DFT results

With r2SCAN+rVV10, we obtain for monoclinic Tl3Hg2USe6 (space group C2/m, #12) an energy above the convex hull of 18 meV atom⁻¹, an atomisation energy per atom of 3.21 eV per atom, a theoretical density of 8.35 g/cc and a heat of formation with spin-orbit effects included of -0.625 eV per atom.
With r2SCAN+U, we obtain for monoclinic VH2P3O10 (space group P21/c, #14) a hole eff. mass (b direction) of 12 m_e, a m* of holes at 7° from the c-axis of 14 m_e and a m* of holes at 7° from the normal to (100) of 37 m_e.
Calculations on trigonal Ca10(AsO4)6S (space group P-3, #147) with r2SCAN yield a calculated smallest valence-to-conduction band separation at the same k-point of 3.63 eV.
With r2SCAN+rVV10, we obtain for monoclinic NaBiSnS3 (space group P21/m, #11) a m* of holes at 2° from the c-axis of 0.55 m_e, a hole eff. mass (b direction) of 1.4 m_e and a m* of holes at 2° from the normal to (100) of 2.8 m_e.
Calculations on the 119Sn Mössbauer spectrum of La3Sn4Bi (space group I4/mcm) with r2SCAN yield a Sn isomer shift relative to CaSnO3 or SnO2 of 2.20 mm/s, a Sn quadrupole splitting of -0.52 mm/s, a tin electric field gradient (V_zz) of 5.87 ×10²¹ V/m² and an asymmetry parameter of the electric field gradient at Sn of 0.62.
Calculations on trigonal BiNiPaO6 (space group P312, #149) with r2SCAN+U yield an average Bader volume of Bi of 12.3 Å3, an average Bader volume of Ni of 8.7 Å3, an average Bader volume of Pa of 15.9 Å3 and an average Bader volume of O of 13.3 Å3.
Calculations on Mg4In3Ga2 (space group C2/m) with r2SCAN yield an absorption cross section per unit volume of a small sphere in water from 400 to 700 nm of 7.6 μm²/μm³ and an absorption cross section per unit volume of a small sphere in water from 700 to 1350 nm of 2.7 μm²/μm³.
Calculations on CaCo4(TeO3)4Cl2 (space group C2/c) with r2SCAN+U+rVV10 yield a Curie–Weiss θ of -16 K.
Calculations on Ba2In4Ga3Bi (space group P-4m2) with r2SCAN yield an unscreened plasma energy of the conduction electrons of 4.29 eV, a smallest principal value of unscreened ħω_p of 1.50 eV, a position of the lowest plasmon resonance of 10.89 eV, a −Re(ε)/Im(ε) at a wavelength of 633 nm of 0.11, an α_s (opaque sample) of 37 % and a visible light transmittance of a 10 nm film of 18 %.
Calculations on hexagonal Y7Ag3 (space group P63mc, #186) with r2SCAN yield a μ_0M_s of 0.090 T and an electron spin polarisation at ε_F of -19 %.
Calculations on orthorhombic Ag3At2Cl (space group Imm2, #44) with r2SCAN+rVV10 shifted to the HSE06 gap yield a refractive index n_a at 589 nm of 2.79, a n_b(589 nm) of 2.84 and a RI at 589 nm (along c) of 2.67.
With r2SCAN, we obtain for BaCu2Se2 (space group P-3m1) an E_g (r2SCAN, no SOC) of 0.93 eV. Measurements on BaCu2Se2 (Pnma) find an optical gap of 1.8 eV (roughly, at room temperature, by optical transmission and diffuse reflectance, on a polycrystal).
Calculations on tetragonal Nb6VRu (space group I4/mmm, #139) with r2SCAN yield a Fermi-level density of states of 0.77 per eV per atom.
Calculations on Cs2Sr3Br8 (space group C2/m) with r2SCAN+rVV10 yield an energy above the convex hull of 70 meV atom⁻¹, an atomisation energy per atom of 3.75 eV per atom and a theoretical density of 3.37 g/cc.
With r2SCAN, we obtain for orthorhombic Mg2PuIrO8 (space group Cmmm, #65) a calculated smallest valence-to-conduction band separation at the same k-point of 0.23 eV and a calculated SOC-corrected band gap of 0.20 eV.
Calculations on monoclinic Ca2(O2)Br2 (space group C2/m, #12) with r2SCAN+rVV10 yield a m* of holes at 2° from the normal to (100) of 0.97 m_e, a hole eff. mass (b direction) of 2.9 m_e and a m* of holes at 2° from the c-axis of 4.7 m_e.